Simulation summary

Zn₂MgSr (R3̄m, No. 166), same cell size and shape as SrMgCu₂
functional: HISS
mean density of states in a window of roughly ±0.2 eV centred on EF: 0.422 states/eV per atom
⟨vF⟩: 6.456 10⁵ m/s

CoFe₂Ge (P4/mmm, No. 123)
functional: DFT-PBEsol
magnetic moment per atom: 1.27 μ_B/atom
expt.: CoFe2Ge (F-43m): saturation moment per atom 1.35 μB (polycrystal, 5 K, SQUID magnetometry at 5 T)

AuPt₇ (Fm3̄m, No. 225)
functional: PET-OMat-S (machine-learned potential)
G_Hill: 44.34 GPa
polycrystalline Young's modulus (Hill): 125.1 GPa
C11: 265.3 GPa
C12: 218.5 GPa
C44: 67.94 GPa
isotropic Poisson ratio (VRH): 0.411

CuHf (Pmma, No. 51)
functional: PET-OMAD-S (machine-learned potential)
remark: doubtful
G_Hill: 31.87 GPa
polycrystalline Young's modulus (Hill): 88.18 GPa
isotropic Poisson ratio (VRH): 0.384
longitudinal wave velocity of the polycrystalline aggregate: 3.706 km/s
vt (polycrystal): 1.610 km/s
Debye temperature ΘD from the average sound velocity: 213.3 K

Li₄OBr₂ (I4/mmm, No. 139)
functional: DFT-HSE06
lowest q = 0 optical phonon frequency ν_opt (minus sign if imaginary): 85.76 cm-1

beta-MgAgSb (P4/nmm), +0.75% biaxial strain in the (100) plane
functional: CHGNet 0.3.0 (machine-learned potential)
atomic volume: 22.9 Å^3/atom
expt.: unstrained MgAgSb (I-4c2): volume 22.27 Å³/atom (diffraction)

Al₄CoRu₂ (R3̄m, No. 166), under uniaxial strain of -1% in the [112̄0] direction
functional: DFT-PBEsol
mean density of states in a window of roughly ±0.2 eV centred on EF: 0.508 states/eV per atom
E_strain: 0.878 meV/atom
σ_uniaxial (tensile > 0): -1.952 GPa

Co₄NiTa (F4̄3m, No. 216)
functional: DFT-PBEsol
C44: 102.0 GPa
maximum site-projected spin moment: 0.966 μ_B
isotropic Poisson ratio (VRH): 0.315
longitudinal wave velocity of the polycrystalline aggregate: 5.690 km/s
vt (polycrystal): 2.958 km/s
Debye temperature ΘD from the average sound velocity: 437.5 K